DFT results

formula & symmetry & system & functional & volume per atom [Å^3/atom] & experiment \\
\hline
AgV4GaC2 & P-6m2 & - & N12 & 11.9 & - \\
InAlSb$_{2}$ & Pmn2$_{1}$ & - & GGA-PBEsol & 31.7 & - \\
Pt2Mo-type VNi$_{2}$ & Immm & (001) biaxial strain, ε = -1.6% & GGA-PBEsol & 10.8 & unstrained VNi2 (Immm): volume 11.57 Å³/atom (diffraction) \\
SrScRu$_{2}$Ge$_{2}$ & P4mm & - & r²SCAN & 21.2 & - \\
orthorhombic silicon(IV) sulfide & - & +3% uniaxial deformation along [100] & optPBE-vdW & 25.7 & unstrained SiS2 (Ibam): volume 24.65 Å³/atom (diffraction) \\
LuOs$_{2}$Si$_{2}$ & I4/mmm & - & MACE-MPA-0 (machine-learned potential) & 16.6 & - \\
SrIrFeGe2 & I-4m2 & - & MACE-MPA-0 (machine-learned potential) & 19.1 & - \\
MgCdSSe & P3m1 & pressurized to 8 GPa & TPSSh & 23.1 & - \\
lithium indate (LiInO$_{2}$) & R3m & - & r²SCAN & 11.5 & - \\
LaZn$_{3}$ & P6$_{3}$/mmc & - & r²SCAN & 21.2 & - \\
HfMo$_{2}$N & P4/nmm & - & HSE & 13.6 & - \\
chalcopyrite silver gallium ditelluride & - & (110) biaxial strain, ε = +3% & HSE & 32.0 & unstrained AgGaTe2 (I-42d): volume 29.51 Å³/atom (diffraction) \\
Ba$_{2}$Ga$_{2}$TaNbO$_{10}$ & P$\bar{1}$ & - & MACE-MPA-0 (machine-learned potential) & 15.1 & - \\
HfRuI$_{2}$Br$_{4}$ & C2/m & - & vdW-DF & 35.5 & - \\
MgPdAu$_{6}$ & I4/mmm & - & GGA-PBEsol & 16.6 & - \\
BiPTe$_{2}$IBr & Pm & - & rVV10 & 33.8 & - \\
Ba4P2ClBr & P2/m & - & r²SCAN+D3(BJ)-ATM & 36.1 & - \\
MgHf$_{3}$N & Pm$\bar{3}$m & - & r²SCAN+SOC & 17.6 & - \\
Pt$_{5}$GaP & P4/mmm & - & SevenNet-l3i5 (machine-learned potential) & 15.5 & - \\
Ca$_{2}$CdTe$_{3}$ & P$\bar{3}$m1 & - & SCAN+rVV10 & 30.8 & - \\
BaSeI & C2/m & - & HSE & 40.1 & - \\
Rh$_{2}$CuGa & Fm$\bar{3}$m & - & LDA+SOC & 12.6 & - \\
SrCa$_{3}$Zn$_{2}$ & P4mm & - & r²SCAN & 32.0 & - \\
In$_{3}$AlP$_{3}$As & Amm2 & - & GGA-PBEsol & 24.7 & - \\